Simulation summary

MACE-MPA-0 (machine-learned potential) gives LuScTaNbO₈ [P2, No. 3] an atomic volume of 12 A^3/atom.
Experiment gives AlN (P63mc) a volume of 10.43 Å³/atom (diffraction). MACE-MPA-0 (machine-learned potential) predicts that layered hexagonal aluminum nitride has an atomic volume of 10 A^3/atom.
DFT-PBE gives LaY [R-3m] an atomic volume of 35 A^3/atom.
When BeBr2 (Ibam) is measured, the volume is 26.77 Å³/atom (diffraction). rev-vdW-DF2 predicts that SiS2-type beryllium bromide has an atomic volume of 26 A^3/atom.
DFT-PBE gives SnHf₂SiO₈ [Imm2, No. 44] an atomic volume of 12 A^3/atom.
Experimentally, SiC (F-43m) has a volume of 10.35 Å³/atom (diffraction). revPBE gives 3C-silicon carbide an atomic volume of 11 A^3/atom.
DFT (r2SCAN) gives Mn3Fe3Sb2P [P-6] an atomic volume of 15 A^3/atom.
SevenNet-l3i5 (machine-learned potential) gives lithium bismuthate [R3̄, No. 148] an atomic volume of 13 A^3/atom.